## Sr2P4O12·6H2O [P-1]
r2SCAN results
volume: 10 Å³/atom
experimental value: volume 10.60 Å³/atom (diffraction)